First-principles data

Calculations on CuBaO2 (space group P4/mmm, No. 123) with r²SCAN+U yield a volumetric mass density of 6.38 g/cm^3 and an energy above the lowest-energy combination of other phases of 65 meV per atom. With r2SCAN, we obtain for byströmite (MgSb2O6) (gap: HSE06, wavelength: 589, thickness: 500) a calculated Kane parameter E_p for the transition across the lowest direct bandgap of 0.00 eV. With r²SCAN+rVV10, we obtain for Li2GeS3 (space group Cc, No. 9) a magnetization M of 0.0 μB/atom. Calculations on InAuTe2 (space group R-3m, No. 166) with r²SCAN+rVV10 yield a magnetization M of 0.0 μB/atom. Calculations on Ga2AgLi2 (space group R-3m, No. 166) with r2SCAN yield a mean atomic volume of 15 Å³ per atom. With a thermal average over PBEsol's bands (fitted to HSE06's), we obtain for zinc-blende MgSe (space group F-43m) an electron conductivity effective mass (HSE06) of 0.216 m_0. Calculations on InNa3S3 (space group C2/c, No. 15) with r2SCAN yield a mean atomic volume of 25 Å³ per atom. Experimentally, it has a volume of 25.03 Å³/atom (diffraction). With Boltzmann equation in r²SCAN+rVV10, we obtain for ZnMg3Se4 (space group P-43m, No. 215) a relative coherence contribution to the lattice thermal conductivity at 300 K (BTE, r2SCAN) of 1.02 %, a ratio of maximum to minimum directional lattice thermal conductivity at 300 K from the Boltzmann transport equation with the r2SCAN functional of 1.00, a smallest principal value of the lattice thermal conductivity tensor at 300 K from r²SCAN with van der Waals interactions of 15.57 W m⁻¹ K⁻¹, a mean relative phonon linewidth at 300 K (BTE, r2SCAN) of 0.72 % and a directionally averaged lattice thermal conductivity κ_L at 300 K from the r2SCAN phonon BTE of 15.57 W m⁻¹ K⁻¹. With DD-r²SCANH with spin-orbit coupling, we obtain for MgAg2SiTe4 (space group I-42m, No. 121) a calculated band-gap energy of 1.4 eV. With r2SCAN, we obtain for Sn3O4 (space group P21/c, No. 14) a bulk modulus B of 33 GPa. Calculations on Pt2Cu (space group P-3m1) with r2SCAN yield a bulk modulus B of 236 GPa. Calculations on hexagonal GaYO3 (space group P63cm, No. 185) with r²SCAN with independent particles and HSE06's gap, at long wavelengths yield a zero-frequency birefringence at the independent-particle level of 0.008 and a long-wavelength refractive index (IPA) of 1.91.